First-principles data

According to r²SCAN, HoMn₂ in P6₃/mmc has an E_form of -0.10 eV atom⁻¹.
At the r2SCAN, with independent particles level, CrB-type SiY shows an extinction coefficient κ of the film at a wavelength of 193 nm of 2.41 and a film refractive index at 193 nm of 1.57.
According to Meep, on r2SCAN, L12 Fe₃Pt in Pm-3m has a WGP extinction ratio at 365 nm of 30.9 dB and a wire-grid polarizer transmittance at 365 nm of 68 %.
In the lab, InSe (R3m) shows a thermal conductivity of 0.76 W/(m K) (along c, 295 K, time-domain thermoreflectance). In the lab, InSe (γ, R3m) shows a thermal conductivity of 8.5 W/(m K) (in the basal plane). According to r2SCAN+rVV10, epsilon-InSe in P-6m2 has an a-axis lattice thermal conductivity at 300 K (r2SCAN, phonon BTE) of 11.48 W/(m K), a lattice thermal conductivity along the b axis at 300 K (BTE, r2SCAN) of 11.48 W/(m K), a κ_L along c at 300 K (r2SCAN-BTE) of 1.47 W/(m K), a phonon mean free path at 50% cumulative lattice thermal conductivity at 300 K (BTE, r2SCAN) of 85.7 nm, an isotopically pure average lattice thermal conductivity at 300 K (r2SCAN, BTE) of 8.30 W/(m K) and a τ_4ph⁻¹/τ_tot⁻¹ for heat-carrying modes (r2SCAN-BTE, T = 300 K) of 15.2 %.
Measurements on CW2 (phase not stated) find a work function of 3.85 eV (polycrystal, carburised W wire, phase presumed CW2, Richardson constant A = 0.35 A/cm2/K2, thermionic emission). According to r²SCAN, CW₂(21-31) in P-31m has a workfunction of 4.36 eV.
According to HSE06+D3, BiTe₃Y in R3m (temperature: 300) has a κ_L along the highest-κ_L direction (BTE, HSE06, 300 K) of 3.37 W/(m K), a directionally averaged lattice thermal conductivity κ_L of the isotopically pure crystal at 300 K from the HSE06 phonon BTE of 2.87 W/(m K), a 4-phonon scattering normalised by total scattering for heat-transporting modes at 300 K (phonon Boltzmann equation, HSE06 hybrid DFT) of 6.9 %, a phonon mean free path at 50% cumulative lattice thermal conductivity at 300 K (BTE, HSE06) of 33.9 nm, a lattice thermal conductivity along the a axis at 300 K from the Boltzmann transport equation with HSE06 of 3.37 W/(m K) and a lattice thermal conductivity κ_b at 300 K from HSE06 BTE calculations of 3.37 W/(m K).
According to r²SCAN, RaAl2O4 in P6322 has an a-axis lattice thermal conductivity at 300 K (r2SCAN, phonon BTE) of 1.78 W/(m K), a lattice thermal conductivity along the b axis at 300 K (BTE, r2SCAN) of 1.78 W/(m K), a κ_L along c at 300 K (r2SCAN-BTE) of 3.80 W/(m K), a phonon mean free path at 50% cumulative lattice thermal conductivity at 300 K (BTE, r2SCAN) of 1.8 nm, an isotopically pure average lattice thermal conductivity at 300 K (r2SCAN, BTE) of 2.46 W/(m K) and a τ_4ph⁻¹/τ_tot⁻¹ for heat-carrying modes (r2SCAN-BTE, T = 300 K) of 20.8 %.
At the HSE06 level, AlGd₃S₇Zn in P6₃ (temperature: 300) (remark: without scattering by spins) shows a κ_L along the highest-κ_L direction (BTE, HSE06, 300 K) of 1.19 W/(m K), a directionally averaged lattice thermal conductivity κ_L of the isotopically pure crystal at 300 K from the HSE06 phonon BTE of 0.87 W/(m K), a lattice thermal conductivity along the a axis at 300 K from the Boltzmann transport equation with HSE06 of 0.69 W/(m K), a lattice thermal conductivity κ_b at 300 K from HSE06 BTE calculations of 0.69 W/(m K) and a phonon thermal conductivity along c at 300 K from Boltzmann transport calculations with the HSE06 hybrid functional of 1.19 W/(m K).
At the DD-RSH-CAM with spin-orbit coupling level, InKTe₂ in I4/mcm shows a calculated smallest vertical gap relative to the band gap E_g, both from DD-RSH-CAM of 0.37 eV.
According to r²SCAN, O₁₃Te₆Zn in R-3 has a magnetic moment of 0.00 μB per atom.
At the r²SCAN level, OsSe₂Th₃ in C2/m shows a ρ_calc of 10.47 g/cm³, a ΔE vs. competing phases of -25 meV atom⁻¹, a cohesive energy E_c of 6.56 eV atom⁻¹ and a N(E_F) of 0.69 per eV per atom.
According to r²SCAN, AlFeRh₂(211) in Fm-3m has a workfunction of 4.32 eV.
At the Boltzmann equation in r2SCAN+U level, O₅SiV₂ in Fddd shows a proportion of κ_lat due to intermode phonon tunnelling at 300 K (Boltzmann transport, r²SCAN+U) of 6.89 % and a mean fractional linewidth ⟨Γ/ω⟩ at T = 300 K from the r2SCAN+U phonon Boltzmann equation of 1.43 %.
At the HSE06 level, LiN₂Nb in Pnma shows a lattice thermal conductivity along the a axis at 300 K from the Boltzmann transport equation with HSE06 of 7.45 W/(m K), a lattice thermal conductivity κ_b at 300 K from HSE06 BTE calculations of 13.18 W/(m K), a phonon thermal conductivity along c at 300 K from Boltzmann transport calculations with the HSE06 hybrid functional of 6.63 W/(m K), a phonon mean free path at 50% cumulative lattice thermal conductivity at 300 K (BTE, HSE06) of 32.6 nm, a directionally averaged lattice thermal conductivity κ_L of the isotopically pure crystal at 300 K from the HSE06 phonon BTE of 9.14 W/(m K) and a 4-phonon scattering normalised by total scattering for heat-transporting modes at 300 K (phonon Boltzmann equation, HSE06 hybrid DFT) of 10.8 %.
According to r²SCAN, the (011) surface of Pd2InAs in P21/c has a specific surface energy of 0.95 J m⁻².
According to HSE06, V3MoO6 in R3 has a calculated direct gap E_g^dir of 1.81 eV.
At the Boltzmann equation in r2SCAN level, BaO₆Sb₂ in P-31m shows a fraction of the phonon thermal conductivity carried by interband tunneling at 300 K (r2SCAN BTE) of 2.26 %, a ratio of maximum to minimum directional lattice thermal conductivity at 300 K from the Boltzmann transport equation with the r2SCAN functional of 2.61, a κ_lat along the lowest-conductivity axis (T = 300 K, BTE, r²SCAN) of 4.03 W/(m K), an average phonon linewidth-to-frequency ratio at 300 K from the Boltzmann transport equation with r2SCAN of 0.93 % and a Tr(κ_L)/3 (r2SCAN, T = 300 K) of 8.37 W/(m K).
According to PBEsol, ε-Au₃In has an electrical resistivity of a square nanowire 8 nm wide at 300 K of 18.0 micro-ohm cm.
According to HSE06, Ga5P3Se3 in Pmm2 has a smallest vertical energy difference, up to 5 eV, between the electron band and the next band near the conduction band edge in HSE06 of 0.19 eV.
Experiment gives AlAs2K2Na (Ibam) a density of 2.85 g/cm³ (orthorhombic, X-ray density). According to r2SCAN+rVV10, AlAs₂K₂Na in Ibam has a ρ_calc of 2.90 g/cm³, a ΔE vs. competing phases of -66 meV atom⁻¹ and a cohesive energy E_c of 2.88 eV atom⁻¹.
According to r²SCAN, C₂TaZr in R-3m has a width of the energy window where the principal components of Re ε differ in sign of 0.00 eV, a C*_ab of 11, a lightness index L* of 58.1, an a* value of 5, a CIE b* of -10 and a minimum plasma frequency over polarization directions of 6.08 eV.
According to r2SCAN, for the best-conducting or the mean polarisation, Pd2SbTe in P-6m2 (remark: above a zero of ε1 at 3.82 eV that is too damped to count) has a lowest plasmon energy (best-conducting or mean polarization) of 16.77 eV.
At the HSE06 with spin-orbit coupling where it matters, over all directions level, orthorhombic perovskite InLaO₃ shows an average electron effective mass of 0.44 m0.
At the r2SCAN+rVV10 level, TbScTe in P4/nmm shows a cell volume per atom of 24.9 Å3/atom.
Measurements on LiH (Fm-3m) find a bulk modulus of 33.6 GPa (polycrystal, 298 K, isothermal, 7Li isotope, Murnaghan fit, static compression). At the r²SCAN level, LiH in Fm-3m shows an incompressibility of 36 GPa.
As measured, B6Ba (Pm-3m) has a work function of 3.45 eV (Richardson work function, thermionic emission). At the r²SCAN level, B₆Ba(111) in Pm-3m shows a workfunction of 3.83 eV.
According to r2SCAN+rVV10, AsIn₃P₂ in Imm2 (temperature: 300) has a largest eigenvalue of κ_lat (r2SCAN, phonon BTE, T = 300 K) of 39.26 W/(m K), an isotopically pure average lattice thermal conductivity at 300 K (r2SCAN, BTE) of 38.85 W/(m K), a τ_4ph⁻¹/τ_tot⁻¹ for heat-carrying modes (r2SCAN-BTE, T = 300 K) of 29.0 %, a phonon mean free path at 50% cumulative lattice thermal conductivity at 300 K (BTE, r2SCAN) of 977.9 nm, an a-axis lattice thermal conductivity at 300 K (r2SCAN, phonon BTE) of 39.26 W/(m K) and a lattice thermal conductivity along the b axis at 300 K (BTE, r2SCAN) of 38.80 W/(m K).
At the r²SCAN level, CHf₆N₂ in P-31m shows a principal plasma energy ratio ħω_p,mid/ħω_p,max of 1, a solar absorptance of a flat surface of 53 %, a visible light transmittance of a film 10 nm thick of 33 %, a localized surface plasmon resonance quality factor −ε_1/ε_2 at 633 nm of 0.00, a reflectance at 633 nm of 40 % and a 633 nm reflectivity contrast between light polarizations of 0 points.
When CuZn2GaS4 (I-42m) is measured, the volume is 19.03 Å³/atom (299 K, diffraction). According to r²SCAN, CuZn2GaS4 in I-42m has a cell volume per atom of 19.1 Å3/atom.
At the HSE06 level, Al₂Ca₃O₆ in R-3 shows a calculated direct gap E_g^dir of 5.25 eV.
According to r²SCAN, In₂O₇Ti₂ in C2/m has a largest eigenvalue of κ_lat (r2SCAN, phonon BTE, T = 300 K) of 6.47 W/(m K).
According to r2SCAN, from the optical spectrum, P₃Pd₂Sr₃ in Cmcm has a plasma frequency ω_p of the free electrons of 2.45 eV.